Simulation summary

Calculations on Cu4CaAs2 in P4_2/mnm (in the CaCu4P2 lattice) with hybrid DFT (HSE06) yield a calculated energy band gap of 0.00 eV.
Calculations on Al5N3As2 in R3m with DFT (r2SCAN) yield a density of states N(E) averaged over approximately EF ± 0.2 eV of 0.268 states/eV per atom.
With DFT-PBEsol, we obtain for Pt2MnZr in P4/mmm (remark: doubtful) an E_MCA (positive: easy axis, negative: easy plane) of 0.332 meV/atom and a magnetocrystalline anisotropy energy density (positive for an easy axis) of 3.442 MJ/m³.
With PET-OMat-S (machine-learned potential), we obtain for Mg2CuAu3Zn10 in Cm an E_f of -0.18 eV/atom.
Calculations on PtSCl2 in P-1 ((100) in-plane biaxial strain of -1.2%) with r²SCAN+rVV10 yield a ΔE vs. the undeformed cell of 0.714 meV/atom and a ⟨σ∥⟩ (tension positive) of -0.343 GPa.
With DFT (r2SCAN), we obtain for VCaNO2 in I4/mcm an E_f of -2.28 eV/atom.
Calculations on Ga2AlN3 in Cmc2_1 (uniaxial strain ε = -4.5% along [001]) with GLLB-SC yield an orientationally averaged effective hole mass (harmonic average) of 0.569 m₀.
With DFT (LDA), we obtain for UCoGa5 in P4/mmm (+1.5% biaxial strain in the (001) plane) an atomic volume of 16.3 A^3/atom. As measured, unstrained UCoGa5 (P4/mmm) has a volume of 17.24 Å³/atom (diffraction).